Calculated properties

zircon-type BO4Ta / MACE-MPA-0 (machine-learned potential) / volume: 9 Å³ per atom; vs lab value: volume = 8.82 Å³/atom (diffraction)